Formula, Symmetry, System, Theory, Remark, Result, observed
Lu₃Pt₂PdBi₃, No. 44, -, PBEsol, -, volume 24 Å³/atom, -
MoReS₄, -, "2D form, under an in-plane biaxial strain of -1.5%", PBE, -, work function 4.5 eV, -
MgSiCSe, R3m, -, PBEsol, doubtful: the gap is so narrow that the bands may be inverted, mean electron effective mass 0.12 m_e, -
In₆PAs₅, No. 8, (100)-plane biaxial strain: -3%, r2SCAN, -, longest distance from As to its first shell of neighbours 2.626 Å; strain normal to the (100) plane 3.202 %, -
TiO2, Pnma, +1.5% biaxial strain in the (001) plane, PET-OMat-S (machine-learned potential), -, "energy relative to the unstrained cell 0.935 meV/atom; mean in-plane stress, positive in tension 0.770 GPa", -
HfSi₃C₄, No. 156, -, SevenNet-0 (machine-learned potential), doubtful: the cell is unstable against strain in DFT, bulk modulus 206 GPa, -
ordered W₀.₇₅Mo₀.₂₅, No. 10, [001]–[010] shear strain: +4.5%, PBEsol, -, energy relative to the unstrained cell 14.79 meV/atom; shear stress 6.498 GPa, -
Ge4SSe2Te, Pm, "-3% uniaxial strain along [010], other dimensions held", rev-vdW-DF2, doubtful: the gap is so narrow that the bands may be inverted, mean electron effective mass 0.24 m_e, -
Sr2AlTaO6, P4/mmm, -, PBE, -, hole mass (harmonic mean over directions) 1.320 m_e, -
Ge3SiO8, P2, -1% biaxial strain in the (001) plane, PBE, -, volume 9 Å³/atom, -
CuFeV₂O₇, No. 5, -, PBEsol, -, volume 12 Å³/atom, -
cubic SrTiO3, Pm-3m, -, PBE, -, volume 12 Å³/atom, volume 11.91 Å³/atom (diffraction)